According to DFT-r2SCAN, BiU3N4 (P4/mmm, No. 123) has a size of the N NMR quadrupolar coupling CQ of 0.434 MHz and a highest nuclear quadrupole resonance frequency of nitrogen of 0.374 MHz.
According to r2SCAN+rVV10, C12H8N4O14Pr2 (C2/c, No. 15) has an average volume per atom of 11.7 Å3/atom. Measurements on it find a volume of 12.00 Å³/atom (293 K, diffraction).
At the DFT-r2SCAN level, Ba2CaAg6 (P6/mmm, No. 191) shows an unscreened plasma energy of the conduction electrons of 4.07 eV, a smallest principal value of unscreened ħω_p of 3.42 eV, a lowest plasmon energy of 8.05 eV, a plasmonic FOM (−Re ε/Im ε) at 633 nm of 0.68, an opaque-surface solar absorptance α_sol of 39 % and a T_lum (film thickness 10 nm) of 41 %.
At the r2SCAN+U level, AgMnScCl6 (P-31c) shows a valence-band hole effective mass within the ab plane of 2.7 m_e and a mh* along c of 2.8 m_e.
According to r2SCAN+U, MgCoF4 (I-42m, No. 121) has a D_calc of 4.12 g/cc.
According to DFT-r2SCAN, MnCoB (Pmma, No. 51) has an average Bader volume of Mn of 9.1 Å^3, an average Bader volume of Co of 10.4 Å^3 and an average Bader volume of B of 8.3 Å^3.
At the DFT-r2SCAN level, Nb3Ru4Zn (P4/mmm) shows an average volume per atom of 15.1 Å3/atom.
According to DFT-r2SCAN, MnAu3Zn4 (I4/mmm) has an electric field gradient Vzz at Mn of -2.92 ×10²¹ V/m², a manganese electric field gradient (EFG) asymmetry parameter of 0.00, a size of the Mn NMR quadrupolar coupling CQ of 23.3 MHz, a highest nuclear quadrupole resonance frequency of manganese of 7.00 MHz, an electric field gradient Vzz at Zn of 0.50 ×10²¹ V/m² and a zinc electric field gradient (EFG) asymmetry parameter of 0.27.
According to DFT-r2SCAN, Hf2Cu (C2/m, No. 12) has a density of states at the Fermi energy including spin-orbit interaction of 0.78 per eV per atom and an atomisation energy per atom including spin-orbit effects of 5.40 eV/atom.
According to DFT-r2SCAN, Hf2ZrN (Pnna, No. 52) has an average volume per atom of 17.7 Å3/atom.
According to DFT-r2SCAN, YWGe3 (P63/mmc, No. 194) has an average volume per atom of 18.9 Å3/atom.
At the DFT-r2SCAN level, Sc2Au8Al (Immm, No. 71) shows a density of states at the Fermi energy of 0.28 per eV per atom.
At the r2SCAN+U+rVV10 level, CsCo2AsBr8 (R-3, No. 148) shows a valence-band hole effective mass within the ab plane of 6.7 m_e and a mh* along c of 18 m_e.
At the r2SCAN+SOC level, Sc2MgMnC (P4/mmm, No. 123) shows a magnetocrystalline anisotropy energy per unit volume of -0.19 MJ/m³ and a MAE of -0.098 meV per magnetic atom.
At the DFT-r2SCAN level, KBaRhF6 (F-43m, No. 216) shows an energy above the convex hull of 4 meV atom⁻¹, a cohesive energy of 4.46 eV/atom and a D_calc of 4.84 g/cc.
According to r2SCAN+rVV10, NaCl-type HoSb has a reflectance at 450 nm of 38 %, a reflectance at 550 nm of 38 %, a reflectance at 633 nm of 39 % and a reflectance at 650 nm of 39 %.